Calculations on Cs2VPbBr6 [Fm-3m] with revPBE yield a calculated band gap of 0.76 eV.
In experiments on BiNbO4 (Pnna), the band gap is 3.08 eV (powder, diffuse reflectance). Calculations on BiNbO4 [Pnna] with HSE yield a calculated band gap of 4.30 eV.